* AsS3Sb, atomically thin sheet: HSE06 (remark: doubtful) CBM depth below vacuum 4.8 eV
* SnGeSi4 [Imm2], -1.5% biaxial strain in the (001) plane: PBEsol lattice parameter a 3.932 Å, cell length b 3.938 Å, unit-cell parameter c 17.19 Å, theoretical density 3.789 g/cm^3, average nearest-neighbor distance 2.405 Å, minimum first-shell coordination distance d_min of Sn 2.535 Å
* NbTi3C4 [R-3m], -2% biaxial strain in the (0001) plane: GFN1-xTB (tight binding) volume per atom 9 Å^3/atom
* copper thallium sulfide Cu2TlS2 [I4/mmm]: PBEsol (remark: doubtful: it includes the strain energy of another functional's geometry) E_f -0.3 eV/atom
* PdAg2Cu3Sn2 intermetallic [Pm], [010]–[001] shear strain: +4.5%: PBE average nearest-neighbor distance 2.745 Å, minimum first-shell coordination distance d_min of Pd 2.764 Å, maximum distance from Pd to its first-shell neighbors 3.038 Å
* palladium selenide PdSe2 [Pbca]: PBEsol (remark: doubtful: it includes the strain energy of another functional's geometry) E_f -0.3 eV/atom
* MgCd2ZnS4 [P3m1], +1.6% uniaxial strain along [11-20], other dimensions held: HSE06@PBE theoretical band-gap energy 2.4 eV
* cesium lithium iodide CsLiI2 [P-3m1]: PBEsol C33 39.63 GPa, C44 10.56 GPa, Poisson's ratio (Voigt–Reuss–Hill average) 0.313, longitudinal wave speed cL in a polycrystal 2.373 km s⁻¹, shear sound speed (polycrystalline) 1.238 km s⁻¹, Debye temperature from elastic constants 121.4 K
* indium gallium zinc oxide InGaZnO4 [R3m], (0001) plane strained biaxially by +2%: PBE CBM effective mass 0.17 m₀ [measured: unstrained InGaZnO4 (R-3m): electron mass = 0.2 m_e (Seebeck coefficient against carrier density)]
* S7TeZn8 [P3m1]: HSE06@PBE theoretical band-gap energy 1.0 eV
* GeNiTiV [Pmn21]: optB88-vdW average DOS within approximately ±0.2 eV of the Fermi level 1.076 states/eV per atom
* sodium indium iodide NaInI4, atomically thin sheet: PBE0@PBE valence band maximum below the vacuum level 7.3 eV
* Ge2SSe, atomically thin sheet: PBE valence band maximum below the vacuum level 4.7 eV
* CdZnSSe [P3m1], +2% biaxial strain in the (0001) plane: PBE (remark: without LO-TO splitting) highest phonon wavenumber at q = 0 (without LO–TO splitting) 260 cm⁻¹
* moncheite (PtTe2), +3% uniaxial strain parallel to [0001]: LDA+SOC average DOS within approximately ±0.2 eV of the Fermi level 0.470 states/eV per atom, mean Fermi velocity ⟨vF⟩ 5.169 10⁵ m/s
* NaHF2 [R-3m]: PBE+D3(BJ) (remark: doubtful; without LO-TO splitting) highest phonon wavenumber at q = 0 (without LO–TO splitting) 1659 cm⁻¹ [measured: highest zone-centre phonon = 1500 cm⁻¹ (A2u, HF2 asymmetric stretch, broad band, vibrational and neutron spectroscopy)]